Calculated properties

Crystal & Space group & Case & Method & Remark & Result & measured \\
\hline
maricite NaMnPO₄ & Pnma & biaxial ε_∥ = -0.5%, (100) plane & GGA-PBEsol & not the ground state & mean electron mass 1.18 m_e & - \\
NaLiO (sodium lithium oxide) & I4/mmm & - & GGA-PBE & - & density 1.629 g/cm³; mean distance to the nearest neighbour 1.980 Å; lattice constant a 9.042 Å; lattice constant c 4.583 Å; shortest distance from Li to another atom 1.791 Å & - \\
rock-salt ZrN & Fm-3m & - & r²SCAN & - & density of states within about 0.4 eV of the Fermi level 0.306 states/eV per atom & - \\
gupeiite (Fe₃Si) & - & under 20 GPa & r²SCAN & doubtful & volume 10.3 Å³/atom & Fe3Si (Fm-3m) at ambient pressure: volume 11.24 Å³/atom (diffraction) \\
PbSi₃C₂Ge₂ & Cm & biaxial ε_∥ = +1%, (001) plane & GGA-PBEsol & - & density of states within about 0.2 eV of the Fermi level 0.266 states/eV per atom; energy relative to the unstrained cell 1.853 meV/atom; mean in-plane stress, positive in tension 1.686 GPa & - \\
In₂GaAs₃ (indium gallium arsenide) & Imm2 & - & PET-OMAD-S+D3(BJ) (machine-learned potential) & - & lowest optical phonon at the zone centre (negative if imaginary) 47.11 cm⁻¹ & - \\
Y2Al5BN8 & P3m1 & at 3 GPa & GGA-PBE & - & lattice constant a 3.219 Å; lattice constant c 20.75 Å; density 3.885 g/cm³; mean distance to the nearest neighbour 1.876 Å; shortest distance from Y to its first shell of neighbours 2.109 Å; longest distance from Y to its first shell of neighbours 2.329 Å & - \\
GeSSe & - & sheet, on the lattice of SnSSe & HSEsol & doubtful & electron affinity 6.05 eV & - \\
PbSrNb₂O₆ (lead strontium niobium oxide) & P4/mmm & - & MACE-MPA-0 (machine-learned potential) & - & shear modulus (Hill average) 57.11 GPa; Young's modulus (Hill average) 154.3 GPa; elastic constant C11 306.1 GPa; elastic constant C12 108.9 GPa; elastic constant C13 110.4 GPa; elastic constant C33 280.6 GPa & - \\
MgSnTe₂ (magnesium tin telluride) & P4/mmm & - & r2SCAN+rVV10 & - & volume 29.1 Å³/atom & - \\
zinc-blende GaN & F-43m & - & vdW-DF-C09 & - & volume 11.6 Å³/atom & GaN (P63mc): volume 11.52 Å³/atom (diffraction) \\
Ta2O5 & C2/m & -1.5% biaxial strain in the (001) plane & optB88-vdW & - & mean electron mass 0.46 m_e & - \\
BaMnPBi & I4/mmm & - & GGA-PBE & - & lowest optical phonon at the zone centre (negative if imaginary) 36.55 cm⁻¹ & - \\
KLaHfRuO₆ & F4̄3m & - & r²SCAN & doubtful: it includes the strain energy of another functional's geometry & energy of formation -2.76 eV/atom & - \\
ordered NiGe₀.₅Si₀.₅ & P2₁/m & -2.4% uniaxial deformation along [100] & GGA-PBEsol & doubtful & energy relative to the unstrained cell 3.923 meV/atom & - \\
K2CaZnF6 & P4/mmm & - & GGA-PBEsol & - & mean electron mass 0.57 m_e & - \\
Fe-Pt-Pd compound FePtPd₂ & Fm3̄m & - & GGA-PBEsol & - & volume 14.3 Å³/atom & - \\
NbBGe₂ & R3m & - & GGA-PBEsol & - & lattice constant a 3.192 Å; lattice constant c 20.46 Å; density 6.871 g/cm³; mean distance to the nearest neighbour 2.372 Å; shortest distance from B to its first shell of neighbours 2.227 Å; longest distance from B to its first shell of neighbours 2.278 Å & - \\
R-Nb2O5 & C2/m & +1% uniaxial strain along [010] & SevenNet-l3i5 (machine-learned potential) & - & volume 14.8 Å³/atom & unstrained Nb2O5 (C2/m): volume 14.64 Å³/atom (diffraction) \\
erniggliite (Tl₂As₂SnS₆) & - & biaxial ε_∥ = -1.2%, (0001) plane & GLLB-SC & - & hole mass (harmonic mean over directions) 0.856 m_e & - \\
ordered SnS₁.₅Se₀.₅ & Pmc2₁ & -1% uniaxial deformation along [010] & DFT-LDA & - & calculated band gap 0.56 eV & - \\
ordered Si₀.₅Ge₀.₅ & Amm2 & - & r²SCAN & - & lowest optical phonon at the zone centre (negative if imaginary) 79.89 cm⁻¹ & - \\
ordered AgLiTa₁.₅Nb₀.₅O₆ & R3 & - & HSE06@PBE & - & calculated band gap 4.08 eV & - \\
WCrB₈ (tungsten chromium boride) & C2/m & biaxially strained by -4.5% in the (100) plane, cell otherwise fixed & GGA-PBE & - & density of states within about 0.2 eV of the Fermi level 0.096 states/eV per atom; energy relative to the unstrained cell 79.74 meV/atom; mean in-plane stress, positive in tension -38.40 GPa & - \\